Crystal, Symmetry, System, Functional, Remark, Result, experimental value
BaSrTi2O6, P4/mmm, -, DFT-r2SCAN, -, theoretical smallest direct gap 2.491 eV, "BaSrTi2O6 (alloy, Pm-3m): smallest direct gap 3.96 eV (film, optical transmittance)"
KLiTe, P4/nmm, "+3% biaxial strain in the (001) plane, other dimensions held", r²SCAN+D3(BJ), -, mean electron effective mass 0.27 electron masses, -
monoclinic B4 K2 Mn1 O9, #5, -, PBE+U, -, lattice constant a 8.642 Å; lattice constant b 9.550 Å; lattice constant c 6.489 Å; β of the conventional cell 126.3 °, -
diamond (carbon), -, -, SevenNet-0 (machine-learned potential), without LO-TO splitting, highest zone-center phonon frequency 1102 cm⁻¹, "highest zone-centre phonon 1332 cm⁻¹ (diamond, single crystal, Raman)"
monoclinic Hf1 O5 W1, #6, -, PET-OMat-S (machine-learned potential), without LO-TO splitting, highest zone-center phonon frequency 856 cm⁻¹, -
monoclinic Ca1 Cu1 F3, #10, -, revPBE, doubtful: it includes the strain energy of another functional's geometry, formation energy -2.64 eV per atom, -
Si, Pm-3m, -2% biaxial strain in the (111) plane, GFN1-xTB (tight binding), -, volume 17.0 Å³ per atom, unstrained Si (Fd-3m): volume 20.02 Å³/atom (diffraction)
tetragonal As1 Mn2 Na2 P1, #99, -, MS2, -, theoretical band gap 0.49 eV, -
β-BiI, C2/m, "+3.6% biaxial strain in the (100) plane, other dimensions held", PBE+D3(BJ), -, mean electron effective mass 0.14 electron masses, "BiI (C2/m): electron mass 0.15 m_e (2.6e+18 carriers per cm³, in the basal plane, Shubnikov-de Haas cyclotron mass)"
Sn2ZrTiO6, P4/mmm, on the lattice of Pb2ZrTiO6, PW91, -, theoretical band gap 1.20 eV, -
monoclinic O8 Sc1 Ta2 Y1, #8, lattice fixed to that of LaScTa2O8, DFT-PBEsol, -, mean distance to the nearest neighbour 1.969 Å; mean distance from the Y site to its 7 nearest neighbours 2.401 Å, -
rhombohedral As3 Ga4 In3 Sb4, #160, -1.5% axial strain in the [0001] direction, MACE-MPA-0+D3(BJ) (machine-learned potential), -, volume 28.5 Å³ per atom, -
tetragonal Ge5 Si4 Sn1, #82, -, DFT-r2SCAN, -, theoretical band gap 0.78 eV, -
trigonal As2 Ca1 V2, #164, +0.75% (0001) biaxial strain, DFT-PBE, -, "density of states within about 0.2 eV of the Fermi level 0.492 states/eV per atom; energy relative to the unstrained cell 1.216 meV/atom; mean in-plane stress, positive in tension 1.357 GPa", -
BaPbTi2O6, Amm2, +1.5% biaxial strain in the (001) plane, DFT-PBEsol, -, volume 12.9 Å³ per atom, -
orthorhombic Mg1 O4 Sn3, #38, -, HSE06@PBE, -, theoretical smallest direct gap 2.968 eV, -
rhombohedral Mg1 Se2 Zn1, #166, -, DFT-r2SCAN, -, theoretical smallest direct gap 1.202 eV, -
rhombohedral Ag2 Cr3 Ni1 O8, #166, -, PBE+U, -, formation energy -1.55 eV per atom, -
cubic Bi1 Cs2 H6 Rb1, #225, -, DFT-r2SCAN, -, volume 24.1 Å³ per atom, -
orthorhombic Fe5 Mn3, #35, [100]–[001] shear strain: +4.5%, DFT-PBEsol, -, mean distance to the nearest neighbour 2.354 Å; shortest distance from Mn to its first shell of neighbours 2.311 Å; longest distance from Mn to its first shell of neighbours 2.484 Å, -
trigonal Cd2 Mg1 O3, #156, at 16 GPa, HSE06@PBE, -, theoretical band gap 1.54 eV, -
hexagonal barium disilicide (BaSi2), #191, -, PW91, -, formation energy -0.34 eV per atom, BaSi2 (Pnma): formation enthalpy -36.6 kcal/mol (298 K)
NaFeHf2F11, C2/m, -, PBE+U, -, largest spin moment on one atom 3.800 μB, -
trigonal Mg1 O2 Zn1, #156, -, HSE06@PBE, -, theoretical smallest direct gap 3.584 eV, "Mg1 O2 Zn1 (alloy, P63mc): band gap 4.5 eV (film)"